GdPd3 (Pm-3m): theory against experiment

Net moment: experiment: 1.75 μB (saturation moment per atom, cubic AuCu3 type, 1.8 K, isothermal magnetisation) | calculated: r²SCAN0 1.77 μB/atom; HSEsol 1.77 μB/atom; B3LYP 1.77 μB/atom; r²SCANh 1.77 μB/atom; HSE06 hybrid DFT 1.77 μB/atom; DFT (PBEsol) 1.784 μB/atom; DFT (PBE) 1.818 μB/atom; LAK 1.79 μB/atom; r2SCAN meta-GGA 0 μB/atom; PBE0 1.77 μB/atom; HSE06+D3 1.77 μB/atom; vdW-DF2 1.772 μB/atom
Formation energy: experiment: -319 kJ/mol, or -0.826 eV/atom (formation enthalpy, powder, direct synthesis calorimetry) | calculated: optB88-vdW -0.889 eV/atom; DFT-LDA -0.871 eV/atom; HSE06 hybrid DFT -0.978 eV/atom; optB86b-vdW -0.868 eV/atom; MACE-MPA-0 (a learned potential that was trained on PBE), at its own relaxed structure and not DFT's -0.854 eV/atom; PET-OMat (a learned potential that was trained on PBE), at its own relaxed structure and not DFT's -0.83 eV/atom; r2SCAN meta-GGA -0.852 eV/atom; DFT (PBEsol) -0.848 eV/atom; AM05 -0.837 eV/atom; PBE0 -1.008 eV/atom; r²SCAN+rVV10 -0.857 eV/atom; PET-OMATPES (a learned potential that was trained on r²SCAN), at its own relaxed structure and not DFT's -0.857 eV/atom; RPA, on the r²SCAN structure -0.89 eV/atom; DFT (PBE) -0.842 eV/atom
Volume: experiment: 16.98 Å³/atom (diffraction) | calculated: r2SCAN meta-GGA 17.42 Å³/atom; PET-OMat (a learned potential that was trained on PBE), at its own relaxed structure and not DFT's 17.87 Å³/atom; MACE-MPA-0 (machine-learned potential) 18.14 Å³/atom; DFT-LDA 16.37 Å³/atom; BLYP 18.96 Å³/atom; revPBE+D3 16.72 Å³/atom; vdW-DF-cx 17.01 Å³/atom; rVV10 18.23 Å³/atom; r²SCAN+rVV10 17.14 Å³/atom; DFT (PBE) 17.86 Å³/atom; revPBE 18.26 Å³/atom; HSE06 hybrid DFT 17.5 Å³/atom; BEEF-vdW 18.37 Å³/atom; DFT (PBEsol) 16.91 Å³/atom
Lattice constant a: experiment: 4.085 Å (304 K, X-ray diffraction); 4.092 Å (cubic AuCu3 type, 300 K, powder X-ray diffraction); 4.08 Å (diffraction) | calculated: DFT (PBEsol) 4.074 Å; BLYP 4.233 Å; DFT-LDA 4.03 Å; HSE06 hybrid DFT 4.121 Å; r²SCANh 4.11 Å; vdW-DF-cx 4.083 Å; AM05 4.07 Å; HSE06+D3 4.038 Å; PBE0 4.123 Å; vdW-DF3-opt2 4.107 Å; r²SCAN0 4.105 Å; DFT (PBE) 4.149 Å; optB88-vdW 4.139 Å; r2SCAN meta-GGA 4.116 Å